{"formula": "IrPS", "sg": "P213", "case": "temperature: 300", "xc": "HSE", "HSE06 κph(300 K) along the crystallographic c axis from the Peierls–Boltzmann equation [W m⁻¹ K⁻¹]": 69.74}
{"formula": "LaNdAl2O6", "sg": "R32", "case": "temperature: 300", "xc": "HSE", "HSE06 κph(300 K) along the crystallographic c axis from the Peierls–Boltzmann equation [W m⁻¹ K⁻¹]": 8.32}
{"formula": "Cu3Ta7O19", "sg": "P-1", "case": "temperature: 300", "xc": "HSE", "HSE06 κph(300 K) along the crystallographic c axis from the Peierls–Boltzmann equation [W m⁻¹ K⁻¹]": 3.94}
{"formula": "CuIn4Se6", "sg": "P1", "case": "temperature: 300", "xc": "HSE", "HSE06 κph(300 K) along the crystallographic c axis from the Peierls–Boltzmann equation [W m⁻¹ K⁻¹]": 0.65}
{"formula": "Na2InHf2N4F", "sg": "R-3m", "case": "temperature: 300", "xc": "HSE", "HSE06 κph(300 K) along the crystallographic c axis from the Peierls–Boltzmann equation [W m⁻¹ K⁻¹]": 2.04}
{"formula": "ZrSnO4", "sg": "Cmmm", "case": "temperature: 300", "xc": "HSE", "HSE06 κph(300 K) along the crystallographic c axis from the Peierls–Boltzmann equation [W m⁻¹ K⁻¹]": 40.75}
{"formula": "ZnBe2Te3", "sg": "P3m1", "case": "temperature: 300", "xc": "HSE", "HSE06 κph(300 K) along the crystallographic c axis from the Peierls–Boltzmann equation [W m⁻¹ K⁻¹]": 16.98}
{"formula": "wurtzite AlN", "case": "temperature: 300", "xc": "HSE", "HSE06 κph(300 K) along the crystallographic c axis from the Peierls–Boltzmann equation [W m⁻¹ K⁻¹]": 312.17, "measured": "thermal conductivity 180 W/(m K) (wurtzite, ceramic)"}
{"formula": "NbCoSn", "sg": "F-43m", "case": "temperature: 300", "xc": "HSE", "HSE06 κph(300 K) along the crystallographic c axis from the Peierls–Boltzmann equation [W m⁻¹ K⁻¹]": 23.90, "measured": "thermal conductivity 9.8 W/(m K) (polycrystal, 323 K, less the electrons' part, laser flash)"}
{"formula": "BeAl4S7", "sg": "C2", "case": "temperature: 300", "xc": "HSE", "HSE06 κph(300 K) along the crystallographic c axis from the Peierls–Boltzmann equation [W m⁻¹ K⁻¹]": 16.73}
{"formula": "ZnGa2GeN4", "sg": "I-42m", "case": "temperature: 300, grain: 20", "xc": "HSE", "HSE06 κph(300 K) along the crystallographic c axis from the Peierls–Boltzmann equation [W m⁻¹ K⁻¹]": 92.76}
{"formula": "Lu2IBr5", "sg": "F222", "case": "temperature: 300", "xc": "HSE", "HSE06 κph(300 K) along the crystallographic c axis from the Peierls–Boltzmann equation [W m⁻¹ K⁻¹]": 0.56}